[PBEsol] strontium hafnate (space group Ima2): cell volume per atom = 14.7 Å³ per atom
[r2SCAN] TaNiAl6 (space group C2): cell volume per atom = 14.9 Å³ per atom
[r²SCAN+rVV10] CaBi2O4 (space group C2/m): cell volume per atom = 16.9 Å³ per atom
[PBEsol] Pb2CdS3 (space group Immm): cell volume per atom = 23.7 Å³ per atom
[HSE06] scheelite-type calcium molybdate: cell volume per atom = 13.1 Å³ per atom [expt.: volume 12.99 Å³/atom (298 K, diffraction)]
[MACE-MPA-0 (machine-learned potential)] Au3In5Sn (space group Imm2): cell volume per atom = 25.2 Å³ per atom
[WC] GeSiO4 (space group I41md): cell volume per atom = 8.8 Å³ per atom
[PBEsol] Co2Ag3Al2 (space group P-1): cell volume per atom = 14.0 Å³ per atom
[PBEsol] Sr4Li3AgTe4F4 (space group I-42m): cell volume per atom = 21.5 Å³ per atom
[r²SCAN+rVV10] PbClI (space group P3m1): cell volume per atom = 36.2 Å³ per atom
[PBEsol] ZrSbSe (space group Immm): cell volume per atom = 22.6 Å³ per atom
[PBEsol] Zr3Sc5Pb8 (space group Cm): cell volume per atom = 24.2 Å³ per atom